hybrid DFT (HSE06) predicts that LaPdAl11 (P-1) has a density of states within about 0.4 eV of the Fermi level of 0.365 states/eV per atom.
HSE12s gives the (11-20) surface plane of trigonal SnGa₂Au₂Sr (P-3m1) (9.0-Å-thick slab) a calculated band gap of 0.00 eV.
DFT-PBEsol predicts that the (1 0 0) surface plane of monoclinic Al₂GaIn₃N₆ (C2) (5.0-Å-thick slab) has a surface energy of 1.89 J/m2.
PET-OMat-S (machine-learned potential) predicts that tetragonal Au₂ZrHf (P4mm) has a bulk modulus of 133 GPa.
DFT (r2SCAN) predicts that a neutral As vacancy (3-fold site) in Ba2Pd3As3 (Immm) (32-atom cell) has a density of states within about 0.4 eV of the Fermi level of 0.349 states/eV per atom.
DFT (LDA) predicts that the (1 0 0) surface plane of orthorhombic AgSbS (Pnma) (6.2-Å-thick slab) has a calculated smallest direct gap of 0.580 eV.
PET-MAD-S 1.6 (machine-learned potential) gives a neutral S vacancy (site 3 of 4) in TaTi2SnS8 (C2/m) (24-atom cell, from the pure elements) (remark: doubtful: it includes the strain energy of another functional's geometry) a formation energy of 1.81 eV.
GAM predicts that tetragonal InPtRh₂ (P4/mmm) has a density of states within about 0.4 eV of the Fermi level of 0.979 states/eV per atom.
DFT (r2SCAN) predicts that Nb_Ti (next to 3 C and 3 N) in trigonal Mo₂Ti₂CN₃ (P3m1) (1 of 8 replaced) (remark: doubtful: the cells may differ in a second way, such as a distortion that only some of them made, so their differences needn't come from the stated change) has a substitution energy of 1.12 eV.
TM gives Cd substituting for In in Y6RuIn2 (P31m) (1 in 6) a density of states within about 0.4 eV of the Fermi level of 1.234 states/eV per atom.
DFT (r2SCAN) gives neutral V_Ni (15-fold site) in orthorhombic dinickel boride (Pnma) (nickel-rich, 24 atoms/cell) a formation energy of 1.58 eV.
DFT-PBEsol gives NaAgAl2Se4 (I-4) a calculated band gap of 1.64 eV.
DFT (LDA) predicts that orthorhombic NiRu₃Zr₂Si₃ (Amm2) has a calculated band gap of 0.00 eV.
DFT-PBEsol predicts that monoclinic Nb₂Te (C2/m) has a calculated band gap of 0.00 eV.
DFT (r2SCAN) gives the (1 0 1) surface plane of tetragonal Zn₂Cu₄Y (I4/mmm) (3.9-Å-thick slab) a density of states within about 0.2 eV of the Fermi level of 0.550 states/eV per atom.
hybrid DFT (HSE06) predicts that the (10-10) surface plane of hexagonal Al₃RhMg₂ (P6₃/mmc) (4.5-Å-thick slab) has a calculated band gap of 0.00 eV.
hybrid DFT (HSE06) gives the (0 1 0) surface plane of orthorhombic barium nickel tetrafluoride (Cmc2₁) (14.4-Å-thick slab) a magnetic moment of 0.33 μB/atom.
HISS predicts that the (1 1 1) surface plane of cubic Rh₆Ti₂B (Fm-3m) (18.0-Å-thick slab) has a calculated band gap of 0.00 eV.
DFT-PBEsol predicts that the (0 0 1) surface plane of tetragonal RhBa₂ (P4₂/mnm) (11.4-Å-thick slab) has a surface energy of 0.52 J/m2.
DFT (r2SCAN) gives tetragonal AgSr₂ (I4/mcm) a density of states within about 0.2 eV of the Fermi level of 0.805 states/eV per atom.
PET-MAD-S 1.6 (machine-learned potential) predicts that Sc2TiZn3 (P4/mmm) (remark: without LO-TO splitting) has a highest zone-center phonon of 217 cm-1.
r2SCAN+SOC predicts that neutral As_Pd (10-fold site) in trigonal Pd₆Ca₂As₃ (P31m) (supercell size: 33 atoms, reference: pure elements) (remark: doubtful: it includes the strain energy of another functional's geometry) has a formation energy of 0.63 eV.
DFT-PBEsol predicts that the (010) surface of Ba2SrPd (Immm) (12.1 Å film) has a density of states within about 0.2 eV of the Fermi level of 0.914 states/eV per atom.
DFT (r2SCAN) predicts that neutral Vac_N in hexagonal VNbTa₄N₆ (P-6) (supercell of 36 atoms) has a mean outward shift of the defect site's first shell of neighbours of -0.003 Å and a largest shift of a host atom of 0.087 Å.
hybrid DFT (HSE06) gives Ag_Ga in tetragonal digallium pentatelluride (I4/m) (1 of 8 replaced) a calculated widest gap near the Fermi level of 1.403 eV and a calculated gap between filled and empty levels of 0.000 eV. In experiments on Ga2Te5 (I4/m), the smallest direct gap is 1.36 eV (film, optical absorption corrected for scattering).
MACE-MPA-0 (machine-learned potential) gives tetragonal NbSr₂O₄ (I4/mmm) a shear modulus (Hill average) of 50.96 GPa, a Young's modulus (Hill average) of 133.6 GPa, an elastic constant C11 of 226.6 GPa, an elastic constant C12 of 45.34 GPa, an elastic constant C13 of 78.88 GPa and an elastic constant C33 of 201.0 GPa.
DFT-PBEsol gives monoclinic BiSrF₅ (C2/c) a volume of 14.3 Å³/atom.
DFT-PBEsol predicts that Ru_Si in tetragonal tribarium silicate (I4/mcm) (1 of 4 replaced) (remark: doubtful: differences from other cells or methods may come from unequal k-meshes, smearings or other settings) has a largest spin moment on one atom of 0.903 μB.
DFT-PBEsol gives the (10-10) surface plane of hexagonal AlCu₃La₂ (P6₃/mmc) (9.6-Å-thick slab) a work function of 2.45 eV.
MACE-MPA-0 (machine-learned potential) predicts that rhombohedral Al₁₂Ni₃CoTa₈ (R-3m) has a bulk modulus of 186 GPa.
PBEsol+D3(BJ) predicts that MgCd3Te2Se2 (Cmm2) has a volume of 30.2 Å³/atom.
DFT (r2SCAN) predicts that the (11-20) surface plane of hexagonal Ni₃Ru₅ (P-6m2) (5.3-Å-thick slab) has a surface energy of 3.08 J/m2.